First-principles data

According to DFT (PBEsol), cristobalite-like boron phosphate (remark: without LO-TO splitting) has a highest phonon wavenumber at q = 0 (without LO–TO splitting) of 1093 1/cm.
At the DFT (PBEsol) level, In$_4$As$_3$N in P$\bar{4}$3m, cubic shows a longitudinal acoustic velocity (polycrystalline average) of 4.135 km/s, a shear sound speed (polycrystalline) of 2.068 km/s and a Debye temperature derived from elastic moduli of 237.8 K.
At the DFT-LDA level, In$_2$AlP$_2$As in I$\bar{4}$m2, tetragonal (remark: without LO-TO splitting) shows a highest phonon wavenumber at q = 0 (without LO–TO splitting) of 404 1/cm.
At the PET-OMat-S (machine-learned potential) level, zinc blende gallium arsenide in F$\bar{4}$3m, cubic shows a directionally averaged lattice thermal conductivity κ$_L$ at 300 K of 31.08 W/(m·K) and an orientation-averaged phonon thermal conductivity at 300 K for isotopically pure material of 31.69 W/(m·K). In experiments on GaAs (F-43m), the thermal conductivity is 0.46 W/(cm K), or 46 W/(m K) (high resistivity).
At the PET-OMAD-S (machine-learned potential) level, potassium indium selenide (KInSe$_2$) in I4/mcm, tetragonal (using the TlInSe$_2$ cell parameters) shows a minimum optical phonon frequency ω$_{min}$ at the Γ point (imaginary modes negative) of 61.52 1/cm.
At the PBE+D3(BJ) level, beta′-MgAg (+3% (001) biaxial strain) (remark: doubtful: the k-mesh, or the interpolation on it, may be too coarse) shows a minimum optical phonon frequency ω$_{min}$ at the Γ point (imaginary modes negative) of 201.8 1/cm.
According to DFT (PBEsol), CdZn$_2$SeTe$_2$ in I$\bar{4}$m2, tetragonal has a minimum optical phonon frequency ω$_{min}$ at the Γ point (imaginary modes negative) of 39.68 1/cm.
At the SCAN level, half-Heusler LiInGe in F$\bar{4}$3m, cubic shows a cell volume per atom of 21 Å3/atom.
At the DFT (PBEsol) level, alpha-Zr in P63/mmc (+1% biaxial strain in the (0001) plane) shows a cell volume per atom of 23 Å3/atom. In the lab, unstrained Zr (P63/mmc) shows a volume of 23.28 Å³/atom (diffraction).
At the DFT (PBEsol) level, ordered ZnTe$_{0.75}$S$_{0.25}$ in P$\bar{4}$3m, cubic shows a directionally averaged lattice thermal conductivity κ$_L$ at 300 K of 9.480 W/(m·K) and an orientation-averaged phonon thermal conductivity at 300 K for isotopically pure material of 9.800 W/(m·K).
According to DFT (PBEsol), ε-HfH2 in I4/mmm (-0.8% biaxial strain in the (001) plane) has a unit cell dimension a of 3.438 Å, a c-axis length of 4.278 Å, a density of 11.85 g/cc, an average nearest-neighbour interatomic distance of 2.025 Å, a shortest H–neighbor distance in the first coordination shell of 2.025 Å and a largest H–ligand distance in the first coordination shell of 2.139 Å. Experiment gives unstrained HfH2 (I4/mmm) a = 3.478, c = 4.361 Å (diffraction). Experiment gives unstrained HfH2 (tetragonal, I4/mmm) a density of 11.4 g/cm³ (298 K).
According to PBEsol+D3, calcium carbide-I has a theoretical direct gap E$_g$,dir of 2.044 eV.